Simulation summary

Q: What does SCAN give for MnBi2O6 (space group P-31m) (remark: not the ground state)?
A: The net spin moment is 0.31 μB per atom.

Q: What does HISS give for MoZn4 (space group Im-3m)?
A: The net spin moment is 0.80 μB per atom.

Q: What does mTASK give for CdHgVO4 (space group Cm)?
A: The net spin moment is 0.14 μB per atom.

Task: estimate the BLYP result for MgFeO2 (space group P4/mmm).
Answer: net spin moment 1.00 μB per atom

Task: estimate the LDA result for Co4Mn3Fe (space group Im-3m).
Answer: net spin moment 2.10 μB per atom

Q: What does LDA give for Sc6Cr2InS3 (space group C2/m) (remark: not the ground state)?
A: The net spin moment is 0.65 μB per atom.

Task: estimate the r2SCAN+rVV10 result for CaCo2O6 (space group P-31m) (+2.25% uniaxial strain along [11-20]).
Answer: net spin moment 0.44 μB per atom

Q: What does r2SCAN+SOC give for SrMn2Sb2 (space group P-3m1) (+2% equibiaxial strain in (0001)) (remark: not the ground state)?
A: The net spin moment is 1.81 μB per atom.

Q: What does SOGGA give for PuCl3 (plutonium trichloride) (space group P6_3/m) (+4.5% equibiaxial strain in (0001))?
A: The net spin moment is 1.25 μB per atom.

Q: What does HSE06 give for CoPd3 (space group P4/mmm) (+2% biaxial strain in the (001) plane, other dimensions held)?
A: The net spin moment is 0.82 μB per atom.
When unstrained CoPd3 (alloy, Fm-3m) is measured, the saturation moment per atom is 0.85 μB (magnetic induction).

Task: estimate the SCAN result for TaVMoCu (space group F-43m).
Answer: net spin moment 0.25 μB per atom

Q: What does PBEsol give for Sr2Fe2OS2Cl2 (space group I4/mmm) (uniaxially strained by -2% along [001])?
A: The net spin moment is 0.88 μB per atom.

Q: What does r2SCAN+rVV10 give for NaMnSb (space group P4/nmm) (-1.5% uniaxial strain along [100], other dimensions held)?
A: The net spin moment is 0.00 μB per atom.

Q: What does PBEsol+U give for Ag2CoBr4 (space group I-42m)?
A: The net spin moment is 0.43 μB per atom.

Task: estimate the PBEsol result for Gd2Ni2Sn (space group Immm).
Answer: net spin moment 2.85 μB per atom

Q: What does r2SCAN give for CoPdNi4 (space group P3m1) (uniaxially strained by +1.2% along [11-20])?
A: The net spin moment is 0.86 μB per atom.